ScGe2SbTe5 (space group P3m1), +1% biaxial strain in the (0001) plane
functional: rev-vdW-DF2
computed band gap: 0.38 eV

rhombohedral ordered Li₃Cd₀.₅Zn₀.₅ (space group R3̄m, rhombohedral)
functional: PBEsol
computed band gap: 0.00 eV

triclinic CuMnO₂ (space group P1̄, triclinic)
functional: LDA
largest atomic spin magnetic moment: 3.338 Bohr magnetons
experimental value: ordered moment = 3.03 μB (triclinic low-temperature crednerite (C-1 setting), for Mn, 4 K, neutron powder diffraction)

monoclinic ordered SnGe₀.₅Si₁.₅N₄ (space group Pm, monoclinic), -1% biaxial strain in the (001) plane
functional: PBEsol
cell parameter a: 7.907 Å
unit-cell parameter b: 3.062 Å
unit cell dimension c: 8.025 Å
ρ_calc: 4.868 g/cm³
⟨dNN⟩: 1.787 Å
minimum distance from Sn to its nearest neighbors: 1.961 Å

Sr2ZrRuO6 (space group Pmna)
functional: revTPSS
magnetic moment: 0.20 Bohr magnetons per atom

cubic VPtSi (space group F4̄3m, cubic)
functional: PET-OMat-S (machine-learned potential)
isotropic shear modulus μ (Hill approximation): 32.88 GPa
aggregate Young's modulus Y (VRH): 92.61 GPa
elastic constant C11: 188.8 GPa
elastic constant C12: 158.3 GPa
elastic constant C44: 54.68 GPa

ZrW2MoN4 (space group P2/m), -1% biaxial strain in the (001) plane
functional: PET-OMAD-S (machine-learned potential)
energy relative to the unstrained structure: 3.860 meV/atom
avg. in-plane stress (+ = tension): -6.102 GPa

hexagonal EuNi₃Ga₂ (space group P6/mmm, hexagonal)
functional: PBE+U
largest atomic spin magnetic moment: 6.740 Bohr magnetons

SiO2 (space group P6222), +1.5% biaxial strain in the (10-10) plane, other dimensions held
functional: PBE
effective mass of electrons: 0.52 m_0
experimental value: SiO2 (amorphous): electron mass = 0.5 m_e (film, tunnelling effective mass, thermally grown thin oxide, Fowler-Nordheim tunnelling)

tetragonal Na₂CaH₂Cl₂ (space group P4/mmm, tetragonal)
functional: LDA
min. optical phonon freq. at Γ (imag. as negative): -399.5 1/cm

wurtzite AlAs (space group P6₃mc, hexagonal)
functional: revTPSS
atomic volume: 23.0 A^3/atom
experimental value: AlAs (F-43m): volume = 22.67 Å³/atom (diffraction)

monoclinic HfS₃ (space group P2₁/m, monoclinic)
functional: PBE+D3(BJ)
computed band gap: 1.02 eV
experimental value: optical gap = 2.8 eV (ZrSe3 type, optical absorption)

cubic CsAlS₂ (space group Fd3̄m, cubic)
functional: WC
remark: doubtful
harmonic mean of the directional hole effective masses: 0.913 m_0

MnFeNi6 (space group Cmmm), +3% biaxial strain in the (001) plane, other dimensions held
functional: r2SCAN+rVV10
magnetic moment: 1.37 Bohr magnetons per atom

rhombohedral Cu₄SiP₁₀ (space group R3m, rhombohedral)
functional: MACE-MPA-0 (machine-learned potential)
remark: without LO-TO splitting
highest Γ-point phonon frequency: 412 1/cm

trigonal FeCoNi (space group P3m1, trigonal), -2% uniaxial strain along [0001]
functional: PBEsol
atomic volume: 10.5 A^3/atom

cubic PtIn₂ (space group Fm3̄m, cubic)
functional: PET-MAD-S 1.6 (machine-learned potential)
isotropic shear modulus μ (Hill approximation): 21.99 GPa
aggregate Young's modulus Y (VRH): 60.91 GPa
elastic constant C11: 119.1 GPa
elastic constant C12: 72.97 GPa
elastic constant C44: 21.30 GPa

Ti2AgCu (space group P4mm)
functional: MACE-MPA-0 (machine-learned potential)
formation enthalpy: -0.07 eV per atom

tetragonal TiRuNiAl (space group P4mm, tetragonal)
functional: PET-OMat-S (machine-learned potential)
compression modulus: 177 GPa

trigonal Li₅AgCl₆ (space group P3̄m1, trigonal)
functional: PBEsol
formation enthalpy: -1.63 eV per atom

cubic CaLaTa₂O₆ (space group Fm3̄m, cubic)
functional: PBE
formation enthalpy: -2.72 eV per atom

monoclinic Mg₃Zn₃S₄Se₂ (space group Cm, monoclinic)
functional: PBEsol
atomic volume: 18.9 A^3/atom

CuAu-type CuInSe₂
functional: PBE+D3(BJ)
atomic volume: 24.4 A^3/atom
experimental value: CuInSe2 (I-42d): volume = 24.26 Å³/atom (diffraction)

ordered GaTe₀.₂₅Se₀.₂₅S₀.₅, two-dimensional crystal
functional: HSE06@PBE
computed band gap: 2.24 eV

hexagonal Co2Ge (space group P63/mmc)
functional: LDA
remark: doubtful: it includes the strain energy of another functional's geometry
formation enthalpy: -0.14 eV per atom

rhombohedral ordered Cd₀.₅Hg₀.₅Se (space group R3m, rhombohedral)
functional: PBE
atomic volume: 30.4 A^3/atom

monoclinic GeSi₂N₄ (space group P2₁/m, monoclinic), -3% biaxial strain in the (001) plane, other dimensions held
functional: PET-OMAD-S (machine-learned potential)
energy relative to the unstrained structure: 33.36 meV/atom
avg. in-plane stress (+ = tension): -17.02 GPa

vacancy-ordered double perovskite K₂OsBr₆, +2% uniaxial strain along [001], other dimensions held
functional: RPBE
magnetic moment: 0.22 Bohr magnetons per atom

orthorhombic Ag₂NiSn (space group Pmmn, orthorhombic), at 20 GPa
functional: PBEsol
cell parameter a: 4.398 Å
unit-cell parameter b: 5.311 Å
unit cell dimension c: 4.911 Å
ρ_calc: 11.38 g/cm³
⟨dNN⟩: 2.629 Å
minimum distance from Ni to its nearest neighbors: 2.611 Å

monoclinic ordered In₀.₈Ga₀.₂As₀.₂Sb₀.₈ (space group Cm, monoclinic)
functional: PBEsol
atomic volume: 32.0 A^3/atom

monoclinic Ge₂Sb₂Te₅ (space group Cm, monoclinic), +3% uniaxial strain along [001], other dimensions held
functional: PBE
energy relative to the unstrained structure: 4.400 meV/atom
uniaxial tensile stress (negative in compression): 1.337 GPa

Ga3AlO6 (space group Cm), +3% uniaxial strain along [001], other dimensions held
functional: PBEsol
effective mass of electrons: 0.26 m_0